Relaxed structures from a DFT study of interstitial Pd in CeO2 (Fm-3m)

They can include metastable forms and reference structures, such as a clean host or a free molecule. Learned potentials proposed many of the starting structures, and made any amorphous part.

A periodic cell (Ce20O40Pd, charge +2), relaxed in r2SCAN with forces of up to 0.15 eV/Å left:
61
Lattice="-2.7188 5.4377 8.1565 8.1565 5.4377 2.7188 -8.1565 5.4377 -2.7188" pbc="T T T"
O -6.771 6.802 -1.402
Ce -2.698 2.717 0.001
Ce -5.398 5.42 0.009
Ce -2.705 8.157 0
O -4.049 4.032 1.343
O -1.308 4.072 1.289
O -6.635 6.622 1.331
O -1.309 6.789 1.334
O 1.368 6.781 1.343
O 1.382 4.093 1.378
O 4.063 4.085 1.383
O -3.989 6.781 1.358
O 4.061 6.804 1.432
O -4.105 9.495 1.379
O -1.381 9.507 1.364
O 1.367 9.51 1.4
Ce 0.027 2.711 2.54
Ce -2.688 5.435 2.7
Ce 2.742 5.415 2.724
Ce -5.281 8.04 2.733
Pd -8.139 8.154 2.721
Ce -0.007 8.155 2.704
Ce -2.727 10.849 2.704
O -1.465 4.234 4.029
O -6.983 9.303 3.982
O 1.373 6.697 4.053
O 4.093 6.749 4.091
O -3.993 6.797 4.095
O 6.786 6.779 4.114
O -1.337 6.913 4.078
O 1.38 9.395 4.094
O -4.121 9.517 4.078
O -1.361 9.611 4.072
O -9.645 9.69 4.104
O -4.005 12.229 4.076
O 1.191 3.857 4.176
O -1.14 12.447 4.177
Ce -0.08 5.595 5.438
Ce 2.747 8.098 5.419
Ce 0.114 10.72 5.441
Ce -2.844 13.705 5.425
Ce -2.719 8.214 5.456
Ce -5.395 10.897 5.454
O -1.16 12.455 6.701
O 1.397 6.701 6.807
O -4.072 6.842 6.814
O -1.347 6.92 6.782
O 1.371 9.399 6.798
O -6.754 9.529 6.766
O 4.026 9.511 6.781
O -4.059 9.565 6.785
O -1.338 9.611 6.822
O 1.498 12.078 6.846
O -6.743 12.239 6.793
O -4.023 12.255 6.78
Ce -2.727 5.455 8.148
Ce -2.705 10.896 8.147
Ce 0.042 8.158 8.174
Ce 2.721 10.88 8.175
Ce 0.005 13.597 8.334
O 4.021 9.531 9.518

A periodic cell (Ce20O40Pd, charge +2, atomic moments summing to 1.9 μB), relaxed in r2SCAN with forces of up to 0.12 eV/Å left:
61
Lattice="-2.7188 5.4377 8.1565 8.1565 5.4377 2.7188 -8.1565 5.4377 -2.7188" pbc="T T T"
O -6.784 6.802 -1.42
Ce -2.719 2.718 -0.003
Ce -5.42 5.433 0.006
Ce -2.719 8.156 -0.003
O -6.687 6.684 1.273
O -1.335 6.778 1.347
O -4.053 4.061 1.364
O -1.337 4.072 1.356
O 1.368 4.087 1.35
O 4.054 4.096 1.366
O -3.999 6.784 1.372
O 1.351 6.787 1.363
O 4.056 6.802 1.357
O -4.066 9.519 1.361
O -1.372 9.506 1.356
O 1.347 9.509 1.414
Ce 0.045 2.682 2.56
Ce -2.694 5.418 2.714
Ce 2.721 5.423 2.724
Ce -5.279 8.117 2.692
Ce -0.021 8.138 2.705
Pd -8.156 8.156 2.716
Ce -2.706 10.879 2.713
O -6.916 9.476 4.039
O 1.325 3.946 4.117
O 1.36 6.746 4.075
O -4.077 6.787 4.084
O -1.38 6.802 4.068
O 4.084 6.779 4.073
O 6.79 6.789 4.074
O 1.363 9.427 4.095
O -4.095 9.52 4.076
O -1.374 9.513 4.064
O -4.061 12.229 4.075
O -1.24 12.272 4.112
O -1.318 4.038 4.173
O -9.626 9.628 4.159
Ce 2.744 8.136 5.416
Ce 0.037 10.712 5.401
Ce -5.45 10.87 5.438
Ce -0.037 5.598 5.468
Ce -2.745 8.176 5.454
Ce -2.876 13.632 5.459
O 1.319 12.273 6.696
O -4.103 6.813 6.786
O 1.373 6.798 6.806
O -1.362 6.885 6.774
O -6.79 9.523 6.795
O -4.084 9.533 6.797
O 1.38 9.509 6.802
O 4.077 9.525 6.785
O -1.36 9.566 6.795
O -6.784 12.244 6.795
O -4.09 12.23 6.789
O -1.324 12.366 6.752
Ce -2.721 10.888 8.146
Ce 0.021 8.174 8.165
Ce 2.694 10.893 8.156
Ce -0.044 13.63 8.309
O 3.999 9.527 9.497
Ce 5.42 10.878 10.864

A periodic cell (Ce20O40Pd, charge +4), relaxed in r2SCAN with forces of up to 0.11 eV/Å left:
61
Lattice="-2.7188 5.4377 8.1565 8.1565 5.4377 2.7188 -8.1565 5.4377 -2.7188" pbc="T T T"
O -6.763 6.798 -1.453
Ce -2.72 2.718 -0.003
Ce -5.401 5.425 -0.011
Ce -0.019 5.412 0.029
Ce -2.719 8.155 -0.002
O -6.646 6.629 1.23
O 1.338 6.786 1.331
O -4.108 9.521 1.345
O -4.048 4.055 1.351
O -1.331 4.059 1.387
O 1.381 4.087 1.382
O 4.059 4.12 1.361
O -3.971 6.774 1.375
O -1.339 6.753 1.351
O -1.406 9.486 1.359
O 1.325 9.513 1.448
O -6.915 9.234 1.479
Ce 0.078 2.638 2.525
Ce -2.713 5.425 2.689
Ce 2.738 5.459 2.685
Ce 8.121 5.451 2.726
Ce -5.252 8.085 2.668
Ce -0.039 8.12 2.704
Pd -8.157 8.156 2.716
Ce -2.756 10.835 2.679
O -7.063 9.392 3.944
O 1.354 6.695 4.061
O -4.116 6.776 4.092
O -1.413 6.781 4.064
O 4.078 6.774 4.05
O 6.774 6.765 4.117
O 1.361 9.366 4.103
O -4.14 9.521 4.078
O -1.399 9.529 4.053
O -4.016 12.228 4.073
O -9.664 9.686 4.202
O -1.091 12.355 4.206
O -1.223 3.954 4.321
Ce 2.759 8.122 5.411
Ce 0.064 10.662 5.372
Ce -0.065 5.649 5.498
Ce -2.758 8.188 5.459
Ce -5.402 10.914 5.471
Ce -2.903 13.664 5.48
O 1.223 12.357 6.547
O -1.242 12.517 6.672
O -4.109 6.818 6.8
O 1.398 6.781 6.817
O -1.361 6.946 6.766
O -6.775 9.547 6.753
O -4.079 9.537 6.819
O 1.413 9.529 6.806
O 4.115 9.536 6.778
O -1.354 9.617 6.809
O -4.048 12.227 6.806
O -6.75 12.264 6.792
Ce 0.039 8.191 8.166
Ce 2.713 10.887 8.181
Ce -0.077 13.674 8.344
O 3.973 9.537 9.496
O 1.331 12.252 9.482

A periodic cell (Ce20O40Pd), relaxed in r2SCAN:
61
Lattice="-2.7188 5.4377 8.1565 8.1565 5.4377 2.7188 -8.1565 5.4377 -2.7188" pbc="T T T"
O -6.796 6.8 -1.387
O -4.088 6.796 -1.358
O -4.086 4.068 -1.34
Ce -2.718 2.716 -0.005
Ce -5.436 5.447 0.015
Ce -2.72 8.154 -0.001
O -1.348 4.07 1.328
O 1.358 4.071 1.325
O -6.753 6.763 1.326
O -4.069 4.072 1.364
O 4.066 4.071 1.364
O -4.049 6.799 1.366
O -1.349 6.799 1.351
O 1.359 6.8 1.384
O 4.069 6.8 1.386
O -4.043 9.506 1.369
O -1.347 9.512 1.351
O 1.363 9.508 1.386
Ce 0.015 2.717 2.588
Ce -2.697 5.424 2.716
Ce 2.721 5.421 2.735
Ce -5.319 8.148 2.721
Pd -8.178 8.203 2.692
Ce -0.01 8.158 2.706
Ce -2.697 10.887 2.721
O -1.388 4.113 4.04
O 1.411 4.109 4.031
O -1.381 12.209 4.05
O -4.052 6.8 4.073
O -1.348 6.817 4.076
O 1.36 6.816 4.088
O 4.087 6.798 4.089
O 6.807 6.802 4.051
O -9.57 9.546 4.122
O -6.783 9.53 4.098
O -4.062 9.509 4.076
O -1.35 9.503 4.077
O 1.36 9.499 4.089
O -4.102 12.236 4.078
Ce -0.001 5.563 5.434
Ce -2.731 8.159 5.445
Ce 2.732 8.156 5.423
Ce 0.004 10.767 5.439
Ce -5.46 10.855 5.434
Ce -2.848 13.591 5.435
O -4.084 6.8 6.783
O -1.357 6.817 6.782
O 1.352 6.808 6.795
O -4.084 9.512 6.784
O -1.358 9.501 6.782
O 1.351 9.495 6.795
O 4.055 9.509 6.796
O -4.109 12.237 6.785
O -1.392 12.204 6.832
O 1.391 12.198 6.828
Ce -2.716 10.889 8.134
Ce 0.012 8.157 8.164
Ce 2.699 10.889 8.153
Ce -0.01 13.586 8.274
O 4.041 9.507 9.505
Ce 5.436 10.861 10.854

A periodic cell (Ce20O40Pd, charge -2), relaxed in r2SCAN:
61
Lattice="-2.7188 5.4377 8.1565 8.1565 5.4377 2.7188 -8.1565 5.4377 -2.7188" pbc="T T T"
O -6.798 6.798 -1.388
O -4.091 6.797 -1.357
O -4.083 4.07 -1.332
Ce -2.717 2.716 -0.004
Ce -5.436 5.446 0.014
Ce -2.72 8.154 -0.002
O -1.352 4.071 1.324
O 1.357 4.074 1.328
O -6.747 6.756 1.318
O -4.071 4.074 1.367
O 4.065 4.074 1.363
O -4.048 6.799 1.364
O -1.347 6.798 1.352
O 1.362 6.797 1.384
O 4.072 6.8 1.388
O -4.044 9.508 1.364
O -1.345 9.512 1.351
O 1.363 9.511 1.385
Ce 0.009 2.716 2.602
Ce -2.7 5.426 2.716
Ce 2.721 5.425 2.734
Pd -8.176 8.19 2.704
Ce -5.33 8.152 2.724
Ce -0.007 8.157 2.707
Ce -2.701 10.884 2.717
O -1.401 4.119 4.026
O 1.415 4.116 4.03
O 6.804 6.8 4.044
O -1.399 12.193 4.029
O -4.051 6.797 4.072
O -1.349 6.816 4.074
O 1.362 6.815 4.086
O 4.084 6.798 4.088
O -4.054 9.511 4.074
O -1.349 9.498 4.074
O 1.361 9.498 4.086
O -9.571 9.553 4.125
O -6.76 9.551 4.122
O -4.105 12.235 4.077
Ce 0.001 5.549 5.435
Ce -2.728 8.157 5.442
Ce 2.728 8.157 5.427
Ce 0.002 10.776 5.436
Ce -5.456 10.86 5.435
Ce -2.835 13.591 5.43
O -4.083 6.798 6.781
O -1.359 6.816 6.784
O 1.351 6.814 6.796
O -4.082 9.512 6.782
O -1.36 9.498 6.784
O 1.351 9.498 6.796
O 4.052 9.512 6.796
O -4.11 12.237 6.788
O -1.403 12.194 6.837
O 1.403 12.195 6.841
Ce -2.717 10.885 8.136
Ce 0.008 8.157 8.162
Ce 2.701 10.885 8.154
Ce -0.006 13.59 8.264
O 4.043 9.509 9.506
Ce 5.437 10.863 10.855

A periodic cell (Ce20O40Pd, charge -1, atomic moments summing to 1 μB), relaxed in r2SCAN with forces of up to 0.25 eV/Å left:
61
Lattice="-2.7188 5.4377 8.1565 8.1565 5.4377 2.7188 -8.1565 5.4377 -2.7188" pbc="T T T"
O -6.794 6.792 -1.395
O -4.092 6.8 -1.355
O -4.083 4.074 -1.325
Ce -2.72 2.716 -0.007
Ce -5.44 5.449 0.021
Ce -2.72 8.154 0.002
O -1.354 4.072 1.313
O 1.362 4.074 1.319
O -6.743 6.754 1.321
O -4.071 4.07 1.37
O 4.064 4.069 1.364
O -4.038 6.794 1.363
O -1.345 6.8 1.351
O 1.359 6.795 1.39
O 4.074 6.794 1.394
O -4.035 9.509 1.364
O -1.342 9.508 1.352
O 1.362 9.511 1.393
Ce 0.014 2.713 2.594
Ce -2.694 5.422 2.721
Ce 2.717 5.42 2.739
Ce -5.329 8.148 2.727
Pd -8.186 8.222 2.684
Ce -0.005 8.158 2.706
Ce -2.695 10.886 2.722
O -1.404 4.123 4.021
O 1.421 4.116 4.029
O 6.802 6.796 4.035
O -1.393 12.192 4.033
O -4.047 6.794 4.078
O -1.347 6.827 4.074
O 1.364 6.825 4.089
O 4.085 6.8 4.089
O -6.76 9.544 4.122
O -4.048 9.512 4.078
O -1.346 9.496 4.074
O 1.363 9.494 4.091
O -9.573 9.554 4.127
O -4.111 12.232 4.074
Ce 0.002 5.556 5.436
Ce -2.731 8.159 5.44
Ce 2.731 8.157 5.428
Ce 0.004 10.788 5.438
Ce -5.461 10.854 5.431
Ce -2.84 13.588 5.43
O -4.083 6.799 6.782
O -1.361 6.825 6.782
O 1.349 6.82 6.8
O -4.083 9.508 6.78
O -1.36 9.494 6.779
O 1.346 9.491 6.798
O 4.042 9.512 6.794
O -4.118 12.233 6.791
O -1.404 12.192 6.838
O 1.397 12.189 6.841
Ce -2.713 10.887 8.132
Ce -2.715 16.293 8.132
Ce 0.007 8.158 8.166
Ce 2.695 10.889 8.15
Ce -0.006 13.586 8.26
O 4.034 9.51 9.508

A periodic cell (Ce20O40Pd, charge +1, atomic moments summing to 1 μB), relaxed in r2SCAN with forces of up to 0.22 eV/Å left:
61
Lattice="-2.7188 5.4377 8.1565 8.1565 5.4377 2.7188 -8.1565 5.4377 -2.7188" pbc="T T T"
O -6.779 6.805 -1.395
Ce -2.704 2.719 0.001
Ce -5.408 5.431 0.011
Ce -2.701 8.154 -0.002
O -1.317 4.073 1.298
O -6.668 6.669 1.324
O -1.316 6.799 1.339
O -4.052 4.05 1.356
O 1.383 4.089 1.351
O 4.066 4.074 1.382
O -4 6.789 1.361
O 1.369 6.783 1.367
O 4.069 6.799 1.421
O -4.068 9.501 1.378
O -1.359 9.516 1.362
O 1.374 9.508 1.396
Ce 0.023 2.722 2.573
Ce -2.68 5.428 2.705
Ce 2.733 5.412 2.745
Ce -5.294 8.088 2.727
Pd -8.14 8.156 2.719
Ce 0 8.158 2.702
Ce -2.697 10.882 2.717
O -1.436 4.196 4.024
O -6.88 9.402 4.046
O 1.297 3.968 4.101
O 1.373 6.748 4.071
O -4.008 6.801 4.084
O 4.099 6.77 4.099
O 6.8 6.792 4.081
O -1.333 6.881 4.076
O 1.377 9.434 4.093
O -4.084 9.518 4.078
O -9.611 9.642 4.113
O -1.351 9.569 4.074
O -4.039 12.232 4.079
O -1.243 12.346 4.112
Ce -0.044 5.569 5.434
Ce 2.749 8.121 5.42
Ce 0.077 10.742 5.442
Ce -5.427 10.87 5.441
Ce -2.831 13.661 5.432
Ce -2.716 8.19 5.455
O 1.384 6.743 6.801
O -4.072 6.824 6.802
O -1.344 6.878 6.783
O 1.367 9.432 6.8
O -6.766 9.519 6.794
O -4.066 9.541 6.776
O 4.041 9.51 6.792
O -1.341 9.564 6.806
O -6.767 12.233 6.795
O -4.054 12.247 6.778
O -1.263 12.343 6.776
O 1.469 12.115 6.853
Ce -2.714 5.441 8.144
Ce -2.702 10.902 8.132
Ce 0.035 8.153 8.172
Ce 2.715 10.882 8.172
Ce 0.008 13.59 8.306
O 4.033 9.523 9.515

A periodic cell (Ce20O40Pd, charge +3, atomic moments summing to 1 μB), relaxed in r2SCAN with forces of up to 0.11 eV/Å left:
61
Lattice="-2.7188 5.4377 8.1565 8.1565 5.4377 2.7188 -8.1565 5.4377 -2.7188" pbc="T T T"
O -6.778 6.8 -1.421
Ce -2.719 2.718 -0.003
Ce -5.41 5.423 -0.001
Ce -0.015 5.434 0.013
Ce -2.718 8.156 -0.003
O -4.055 4.043 1.347
O -1.331 4.064 1.333
O -6.655 6.636 1.296
O -1.333 6.768 1.348
O 1.345 6.785 1.334
O 1.374 4.089 1.379
O 4.052 4.106 1.364
O -3.988 6.77 1.369
O 4.05 6.81 1.38
O -4.114 9.503 1.356
O -1.4 9.496 1.355
O 1.341 9.511 1.416
Ce 0.04 2.678 2.538
Ce -2.697 5.416 2.713
Ce 2.734 5.439 2.701
Ce 8.129 5.45 2.714
Ce -5.273 8.059 2.704
Ce -0.029 8.143 2.7
Pd -8.156 8.156 2.716
Ce -2.751 10.842 2.686
O -7.027 9.347 3.957
O -1.385 4.121 4.14
O 1.357 6.703 4.056
O -4.048 6.784 4.092
O 4.078 6.758 4.069
O 6.774 6.771 4.109
O -1.379 6.857 4.068
O 1.367 9.39 4.092
O -4.135 9.52 4.078
O -1.388 9.573 4.059
O -9.657 9.675 4.136
O -4.02 12.229 4.073
O 1.206 3.834 4.19
O -1.129 12.402 4.194
Ce 2.747 8.113 5.412
Ce 0.082 10.692 5.408
Ce -2.883 13.69 5.447
Ce -0.082 5.619 5.462
Ce -2.747 8.199 5.457
Ce -5.405 10.907 5.464
O 1.385 12.19 6.73
O -1.206 12.477 6.68
O 1.388 6.739 6.81
O -4.102 6.83 6.804
O -1.367 6.922 6.777
O -6.773 9.54 6.76
O 1.379 9.455 6.801
O 4.048 9.526 6.777
O -4.078 9.553 6.8
O -1.357 9.608 6.814
O -4.042 12.246 6.794
O -6.757 12.252 6.796
Ce 0.03 8.169 8.169
Ce 2.697 10.895 8.157
Ce -0.04 13.633 8.332
O 3.988 9.541 9.501

A periodic cell (Ce20O40Pd, charge +3, atomic moments summing to 2.8 μB), relaxed in r2SCAN:
61
Lattice="-2.7188 5.4377 8.1565 8.1565 5.4377 2.7188 -8.1565 5.4377 -2.7188" pbc="T T T"
O -6.786 6.787 -1.369
O -4.079 6.791 -1.35
O -4.089 4.086 -1.344
Ce -2.719 2.718 -0.003
Ce -5.43 5.445 0.009
Ce -2.719 8.156 -0.003
O -1.349 4.086 1.338
O -1.36 6.79 1.344
O -1.359 9.52 1.344
O -4.066 4.084 1.357
O 1.37 4.087 1.35
O 4.078 4.084 1.369
O -6.833 6.841 1.404
O -4.059 6.786 1.368
O 1.349 6.787 1.363
O 4.068 6.787 1.375
O -4.058 9.525 1.367
O 1.348 9.524 1.363
Ce 0.013 2.719 2.546
Ce -2.706 5.428 2.709
Ce 2.727 5.428 2.729
Pd -8.156 8.156 2.716
Ce -5.266 8.156 2.729
Ce -0.024 8.154 2.691
Ce -2.706 10.883 2.708
O -9.48 9.471 4.028
O -6.848 9.467 4.038
O -1.308 4.031 4.116
O 1.323 4.03 4.127
O -4.071 6.787 4.087
O -1.368 6.804 4.067
O 1.368 6.802 4.067
O 4.091 6.792 4.076
O 6.808 6.787 4.057
O -4.071 9.524 4.087
O -1.369 9.507 4.065
O 1.368 9.506 4.066
O -4.085 12.225 4.063
O -1.309 12.282 4.113
Ce 0 5.613 5.437
Ce 2.742 8.156 5.409
Ce 0 10.699 5.433
Ce -5.451 10.866 5.443
Ce -2.89 13.593 5.422
Ce -2.742 8.156 5.46
O -1.322 12.282 6.743
O -4.09 6.79 6.794
O -1.368 6.805 6.803
O 1.369 6.805 6.805
O -4.09 9.519 6.794
O -1.368 9.509 6.802
O 1.368 9.507 6.803
O 4.072 9.524 6.782
O -4.098 12.224 6.783
O 1.309 12.28 6.754
Ce -2.727 10.883 8.141
Ce 0.024 8.157 8.178
Ce 2.706 10.883 8.161
Ce -0.013 13.593 8.324
O 4.059 9.525 9.502
Ce 5.43 10.867 10.861

A periodic cell (Ce20O40Pd, charge +6), relaxed in r2SCAN:
61
Lattice="-2.7188 5.4377 8.1565 8.1565 5.4377 2.7188 -8.1565 5.4377 -2.7188" pbc="T T T"
O -6.768 6.78 -1.337
Ce -2.72 2.718 -0.004
Ce -5.405 5.42 -0.024
Ce -0.032 5.421 0.016
Ce -2.718 8.156 -0.003
O -4.066 4.085 1.33
O -1.386 6.788 1.345
O 1.332 6.782 1.332
O -1.386 9.523 1.346
O 1.33 9.532 1.331
O -1.351 4.097 1.367
O 1.387 4.092 1.382
O 4.105 4.085 1.368
O -4.088 6.776 1.365
O -4.089 9.535 1.364
O -6.923 6.925 1.495
Ce 0.02 2.718 2.503
Ce -2.739 5.452 2.685
Ce 2.751 5.453 2.697
Ce 8.123 5.453 2.737
Pd -8.157 8.156 2.716
Ce -5.223 8.156 2.736
Ce -0.045 8.156 2.68
Ce -2.739 10.859 2.685
O -9.39 9.387 3.936
O 1.372 6.793 4.041
O -6.933 9.386 3.951
O 1.371 9.519 4.041
O -4.054 12.219 4.048
O -4.103 6.78 4.103
O -1.393 6.793 4.065
O 4.09 6.789 4.05
O 6.805 6.777 4.087
O -4.103 9.53 4.103
O -1.394 9.519 4.064
O 1.235 3.95 4.214
O -1.222 3.95 4.2
O -1.224 12.363 4.2
Ce 0 5.683 5.436
Ce 2.755 8.156 5.39
Ce 0 10.629 5.434
Ce -2.933 13.593 5.415
Ce -2.755 8.155 5.48
Ce -5.417 10.891 5.466
O -1.235 12.362 6.656
O 1.222 12.361 6.67
O -4.09 6.789 6.82
O -1.371 6.792 6.829
O 1.394 6.793 6.806
O -6.805 9.535 6.782
O -4.09 9.523 6.819
O -1.371 9.518 6.829
O 1.393 9.519 6.805
O 4.103 9.53 6.766
O -6.77 12.226 6.805
O -4.067 12.214 6.786
Ce 0.047 8.156 8.189
Ce 2.74 10.858 8.185
Ce -0.02 13.594 8.368
O 4.09 9.535 9.504
O 1.351 12.213 9.502

A periodic cell (Ce20O40Pd, charge +5, atomic moments summing to 0.9 μB), relaxed in r2SCAN with forces of up to 0.35 eV/Å left:
61
Lattice="-2.7188 5.4377 8.1565 8.1565 5.4377 2.7188 -8.1565 5.4377 -2.7188" pbc="T T T"
O -6.765 6.785 -1.416
Ce -2.717 2.716 -0.003
Ce -5.41 5.425 -0.011
Ce -0.024 5.417 0.026
Ce -2.72 8.157 -0.002
O -4.059 4.075 1.34
O -6.719 6.708 1.294
O -1.357 6.763 1.347
O 1.337 6.785 1.331
O -1.392 9.501 1.349
O -1.343 4.07 1.385
O 1.381 4.09 1.384
O 4.077 4.109 1.365
O -4.016 6.776 1.371
O -4.098 9.53 1.357
O 1.329 9.526 1.411
O -6.914 9.272 1.485
Ce 0.053 2.674 2.501
Ce -2.721 5.438 2.693
Ce 2.745 5.454 2.686
Ce 8.128 5.451 2.726
Ce -5.227 8.117 2.704
Ce -0.042 8.131 2.694
Pd -8.157 8.156 2.716
Ce -2.743 10.846 2.684
O -7.032 9.39 3.95
O 4.09 6.782 4.047
O 1.368 6.723 4.052
O -4.11 6.778 4.099
O -1.402 6.789 4.067
O 6.795 6.76 4.097
O 1.363 9.418 4.082
O -4.13 9.527 4.09
O -1.401 9.525 4.057
O -9.595 9.604 4.139
O -4.025 12.222 4.061
O -1.124 12.359 4.2
O -1.222 3.954 4.293
Ce 2.761 8.137 5.401
Ce 0.033 10.638 5.402
Ce -2.928 13.633 5.446
Ce -0.033 5.673 5.468
Ce -2.76 8.175 5.471
Ce -5.413 10.903 5.464
O 1.222 12.357 6.575
O -1.243 12.476 6.665
O -4.097 6.798 6.809
O 1.4 6.788 6.813
O -1.362 6.893 6.788
O -4.091 9.531 6.822
O 1.402 9.522 6.803
O 4.11 9.534 6.771
O -6.796 9.551 6.773
O -1.367 9.588 6.816
O -6.762 12.247 6.802
O -4.058 12.219 6.794
Ce 0.04 8.182 8.178
Ce 2.72 10.874 8.178
Ce -0.053 13.637 8.366
O 4.016 9.535 9.498
O 1.342 12.242 9.484

A periodic cell (Ce20O40Pd, charge +5, atomic moments summing to 1 μB), relaxed in r2SCAN with forces of up to 0.23 eV/Å left:
61
Lattice="-2.7188 5.4377 8.1565 8.1565 5.4377 2.7188 -8.1565 5.4377 -2.7188" pbc="T T T"
O -6.795 6.808 -1.411
Ce -5.458 5.415 -0.086
Ce 0.006 0.075 0.004
Ce -2.643 8.174 -0.036
Ce -2.7 2.694 0.127
O -4.1 4.066 1.301
O -1.346 4.099 1.276
O -4.043 6.747 1.264
O -6.792 6.764 1.292
O -1.341 6.821 1.291
O -4.037 9.489 1.32
O 1.308 9.49 1.339
O -1.375 9.572 1.326
O 1.393 4.067 1.351
O 1.333 6.707 1.364
Ce -5.385 8.065 2.42
Ce -2.717 5.433 2.641
Ce 0.015 2.731 2.681
Ce 2.746 5.395 2.704
Ce -0.055 8.223 2.67
Ce -2.722 10.896 2.668
O -1.349 4.11 3.986
O -1.381 6.848 3.968
O 4.07 6.763 4.016
O 1.373 6.859 3.975
O 1.29 9.545 4.041
O -9.37 9.591 4.032
O -4.039 12.229 4.025
O 1.398 4.111 4.086
O -4.088 6.818 4.084
O 6.785 6.819 4.122
O -6.723 7.182 4.102
O -4.623 9.479 4.063
O -1.481 9.55 4.066
O -1.333 12.238 4.057
O -7.964 9.879 4.357
Ce 0 5.614 5.179
Ce -2.681 13.546 5.313
Ce -2.603 8.101 5.45
Pd -5.537 8.238 5.372
Ce 2.693 8.203 5.361
Ce -0.033 10.868 5.383
Ce -5.493 11.15 5.434
O -4.245 9.334 6.599
O -1.297 6.854 6.704
O 1.405 6.88 6.702
O -6.806 9.524 6.684
O 4.102 9.488 6.732
O -4.07 12.186 6.742
O -3.973 6.704 6.842
O -1.408 9.532 6.783
O 1.352 9.644 6.759
O -1.371 12.216 6.778
O -6.816 12.319 6.753
Ce -0.007 8.206 8.116
Ce 2.844 10.72 8.145
Ce -2.733 10.856 8.134
Ce -0.226 13.457 8.268
O 1.561 12.359 9.361
O 4.247 9.441 9.455
O 1.437 9.574 9.496

A periodic cell (Ce20O40Pd, charge +1, atomic moments summing to 1 μB), relaxed in r2SCAN with forces of up to 0.18 eV/Å left:
61
Lattice="-2.7188 5.4377 8.1565 8.1565 5.4377 2.7188 -8.1565 5.4377 -2.7188" pbc="T T T"
O -6.797 6.814 -1.361
Ce -5.402 5.432 -0.168
Ce -2.717 2.764 -0.002
Ce -2.706 8.171 -0.014
O -4.07 4.123 1.278
O 1.362 4.088 1.33
O -1.289 6.825 1.332
O 1.391 6.805 1.317
O -3.957 6.885 1.295
O 1.388 9.534 1.281
O -1.343 9.556 1.324
O -1.323 4.108 1.354
O 4.081 4.097 1.367
O -6.656 6.67 1.435
O 4.082 6.818 1.379
O -4.071 9.58 1.353
Ce 0.012 2.732 2.683
Pd -5.421 5.444 2.7
Ce 2.709 5.44 2.682
Ce -2.576 5.508 2.68
Ce 0.031 8.181 2.685
Ce -5.389 8.305 2.71
Ce -2.69 10.916 2.677
O 1.347 4.027 4.043
O -1.384 4.091 4.047
O 1.368 6.726 4.046
O 1.318 9.414 4.001
O -9.516 9.511 4.031
O -6.785 9.535 4.04
O -1.387 9.541 4.048
O -1.315 12.263 4.048
O -1.32 6.813 4.057
O 4.079 6.82 4.064
O 6.812 6.837 4.066
O -4.029 6.926 4.094
O -4.074 9.611 4.057
O -4.053 12.312 4.056
Ce -0.015 5.43 5.426
Ce 2.681 8.035 5.387
Ce -2.733 8.172 5.418
Ce -0.126 10.848 5.421
Ce -5.415 10.906 5.42
Ce -2.719 13.624 5.414
O -6.784 9.523 6.728
O 3.964 9.66 6.683
O -6.791 12.246 6.732
O -1.384 12.241 6.743
O -4.09 6.816 6.815
O -1.364 6.791 6.781
O 1.364 6.776 6.751
O -4.096 9.543 6.785
O -1.409 9.523 6.768
O 1.257 9.476 6.8
O 1.363 12.237 6.838
O -4.071 12.265 6.767
Ce -2.71 5.453 8.13
Ce -0.002 8.176 8.116
Ce -2.71 10.895 8.124
Ce 0.011 13.581 8.103
Ce 2.695 10.909 8.28
O 4.091 9.535 9.473

A periodic cell (Ce20O40Pd, charge +1, atomic moments summing to 1 μB), relaxed in r2SCAN:
61
Lattice="-2.7188 5.4377 8.1565 8.1565 5.4377 2.7188 -8.1565 5.4377 -2.7188" pbc="T T T"
O -6.792 6.829 -1.342
Ce -2.874 2.761 -0.035
Ce -5.486 5.465 -0.016
Ce -2.764 8.127 -0.015
O -4.134 4.098 1.323
O -1.404 4.095 1.349
O -4.116 6.804 1.322
O -1.386 6.795 1.327
O 1.333 6.798 1.339
O -4.108 9.523 1.318
O -1.391 9.474 1.329
O 1.336 9.478 1.344
O 1.354 4.103 1.356
O -6.83 6.814 1.367
Ce -2.734 5.431 2.678
Ce 2.682 5.434 2.687
Ce -0.01 8.127 2.716
Ce -5.46 8.17 2.693
Ce -2.753 10.903 2.665
Ce -0.03 2.763 2.829
O -4.088 6.813 4.018
O -1.375 6.807 4.035
O 4.023 6.816 4.038
O -4.094 9.536 4.016
O -1.385 9.535 4.018
O -4.091 12.238 4.035
O -1.378 4.092 4.084
O 1.331 4.097 4.085
O 1.327 6.803 4.066
O 6.734 6.82 4.076
O -9.529 9.469 4.054
O -6.814 9.524 4.064
O 1.324 9.523 4.059
O -1.388 12.242 4.067
Ce -2.734 8.201 5.275
Ce -0.012 5.464 5.436
Ce 2.698 8.169 5.41
Ce -5.447 10.872 5.415
Ce -0.03 10.872 5.424
Ce -2.754 13.562 5.385
O -4.127 6.831 6.727
O -1.339 6.816 6.746
O -4.119 9.543 6.747
O 1.37 6.819 6.782
O -6.849 9.529 6.775
O -1.358 9.532 6.752
O 1.372 9.54 6.777
O 4.068 9.522 6.764
O -6.803 12.241 6.775
O -4.096 12.238 6.765
O -1.377 12.23 6.773
O 1.354 12.24 6.782
Pd -2.739 7.739 8.129
Ce 0.112 8.202 8.136
Ce -2.741 10.909 8.129
Ce 2.725 10.902 8.12
Ce 0 13.563 8.118
Ce -2.739 16.017 8.13
O 1.368 9.531 9.486
O 4.061 9.479 9.478
O 1.32 12.239 9.484
